{"formula": "monoclinic ordered GaP0.4As0.6", "sg": "Cm", "xc": "LDA", "ΔEf [eV/atom]": -0.35}
{"formula": "trigonal B2Co2Na2O7", "sg": "P-31c", "xc": "PBE+U", "highest spin moment of any atom [Bohr magnetons]": 3.020}
{"formula": "Cs2PdI6", "sg": "Fm-3m", "xc": "WC", "remark": "doubtful", "Hill shear modulus [GPa]": 3.78, "isotropic Young's modulus in the Voigt–Reuss–Hill (VRH) scheme [GPa]": 10.51, "C11 [GPa]": 16.47, "C12 [GPa]": 15.38, "C44 [GPa]": 10.16, "Poisson's ratio (Voigt–Reuss–Hill average)": 0.389}
{"formula": "triclinic As2GaLi3Mo2O14", "sg": "P-1", "xc": "r2SCAN0", "calculated energy band gap [eV]": 5.42}
{"formula": "trigonal MoN2Zr", "sg": "P-3m1", "case": "uniaxial strain ∥ [1-100]: +2%", "xc": "r2SCAN", "calculated energy band gap [eV]": 0.00}
{"formula": "cubic HfO2", "sg": "Fm-3m", "experiment": "HfO2 (monoclinic, P21/c): smallest direct gap = 5.61 eV (powder, 300 K, diffuse reflectance)", "xc": "HSE06@PBE", "calculated smallest valence-to-conduction band gap at the same k-point [eV]": 5.499}
{"formula": "orthorhombic Ba2LaLi3O7", "sg": "Pmmm", "xc": "PBEsol", "mass density [g/cc]": 5.151, "nearest-neighbor distance averaged over all atoms [Å]": 2.112, "lattice constant a [Å]": 3.870, "b-axis lattice constant [Å]": 3.901, "unit-cell parameter c [Å]": 11.67, "average distance from the Li site to its first coordination shell [Å]": 1.968}
{"formula": "monoclinic Cd2Hg2S3Se", "sg": "Cm", "xc": "SevenNet-l3i5 (machine-learned potential)", "mean atomic volume [Å3/atom]": 27.6}
{"formula": "monoclinic ordered Hf0.5Ti0.5Se2", "sg": "Pc", "xc": "LDA", "calculated smallest valence-to-conduction band gap at the same k-point [eV]": 0.500}
{"formula": "NbSSe", "case": "two-dimensional crystal, +0.75% in-plane biaxial strain", "xc": "WC+SOC", "density of states within about 0.2 eV of the Fermi energy [states/eV per atom]": 0.935}
{"formula": "tetragonal FH2Y", "sg": "P4/mmm", "case": "at a pressure of 6 GPa", "xc": "PBE", "calculated energy band gap [eV]": 2.24}
{"formula": "MgLi", "sg": "Pm-3m", "case": "on the lattice of MgAg", "xc": "PBEsol", "density of states within about 0.2 eV of the Fermi energy [states/eV per atom]": 0.389, "average Fermi velocity [10⁵ m/s]": 9.059, "Hill shear modulus [GPa]": 22.94, "isotropic Young's modulus in the Voigt–Reuss–Hill (VRH) scheme [GPa]": 57.95, "C11 [GPa]": 56.54, "C12 [GPa]": 32.97}
{"formula": "hexagonal B2LuOs3", "sg": "P6/mmm", "experiment": "a = 5.449, c = 3.058 Å (polycrystal, 295 K, powder XRD)", "xc": "r2SCAN", "lattice constant a [Å]": 5.490, "unit-cell parameter c [Å]": 3.012, "mass density [g/cc]": 16.21, "nearest-neighbor distance averaged over all atoms [Å]": 2.324, "d_min(B–first shell) [Å]": 2.186, "distance from boron to the furthest atom in its first coordination sphere [Å]": 2.186}
{"formula": "PbZnSSe", "sg": "P3m1", "case": "at 6 GPa", "xc": "PBE", "directionally averaged hole effective mass (harmonic mean) [m_e]": 0.622}
{"formula": "β-BiNbO4", "xc": "r2SCAN", "ΔEf [eV/atom]": -2.30}
{"formula": "SiO2", "sg": "P1", "case": "-0.5% biaxial strain in the (001) plane", "xc": "PBEsol", "remark": "doubtful", "directionally averaged hole effective mass (harmonic mean) [m_e]": 4.776}